MnCoAl (I4mm) by AM05 → magnetic moment per atom 0.9 μ_B/atom
Cr3B4 (Immm, No. 71), at a pressure of 8 GPa by r2SCAN meta-GGA → unit cell dimension a 2.874 Å, cell length b 2.906 Å, lattice constant c 12.89 Å, D_calc 6.147 g cm⁻³, ⟨dNN⟩ 1.905 Å, smallest first-neighbour distance of boron 1.711 Å [experiment: Cr3B4 (Immm): a = 2.952, b = 2.986, c = 13.02 Å (diffraction, on the paper's own axes); Cr3B4 (Immm) at ambient pressure: density 5.76 g/cm³ (theoretical density)]
Ta2CrMn3 (R-3m, No. 166), 120° magnetic order by WC → maximum site-projected spin moment 0.026 μ_B
Zn2Ge2PAs3 (P1, No. 1), uniaxial strain ∥ [100]: -1% by GGA-PBEsol → E_strain 0.730 meV/atom, uniaxial stress (+ tensile, − compressive) -1.021 GPa
SnSiO3 (Cmcm, No. 63) by WC (remark: doubtful: it includes the strain energy of another functional's geometry) → formation enthalpy -1.9 eV per atom
Y2InGaAl3P7 (Cm, No. 8) by GGA-PBEsol → hole effective mass (harmonic mean over directions) 0.966 m₀
Mn2FePb3 (Cmmm, No. 65) by HSE06 hybrid DFT (remark: doubtful) → formation enthalpy 0.1 eV per atom
Pb4HgS5 (R-3m, No. 166) by PET-MAD-S 1.6 (machine-learned potential) → lowest q = 0 optical phonon frequency ν_opt (minus sign if imaginary) 24.98 cm^-1
SnAt2 (R-3m, No. 166), constrained to the PbAt2 lattice by r²SCAN+rVV10 → average electron effective mass 0.22 m₀
Ca2UAs2O10 (C2/m, No. 12) by HSE06 hybrid DFT → mean As-site bond distance (CN = 4) 1.686 Å
MoTiSe4 (Cmmm, No. 65) by HSE06 hybrid DFT (remark: doubtful: it includes the strain energy of another functional's geometry) → formation enthalpy -0.6 eV per atom
MgZn4O5 (Immm, No. 71) by MACE-MPA-0+D3(BJ) (machine-learned potential) → lowest q = 0 optical phonon frequency ν_opt (minus sign if imaginary) 120.7 cm^-1